Computed values

compound & space group & case & functional & remark & result & experimental value \\
\hline
CuTa & R$\bar{3}$m, #166 & (11$\bar{2}$0) surface, 9.8 Å thick film & LDA & - & work function 4.08 eV & - \\
tetragonal SrTiO3 & I4/mcm & - & rigid-ion Morse (force field) & doubtful & volume 12.1 Å³/atom & volume = 11.84 Å³/atom (diffraction) \\
Pb$_2$Si$_2$Ge$_3$C & Fmm2, #42 & - & PBEsol & - & mean distance from C to its 4 nearest neighbours 2.122 Å & - \\
LaB2C2 & P4/mbm & P substituting for C, 25% P & PBEsol & - & lattice constant a 5.635 Å; lattice constant c 3.935 Å; mean distance from the doped site to its 3 nearest neighbours 1.870 Å; change in volume per atom 10.30 % & - \\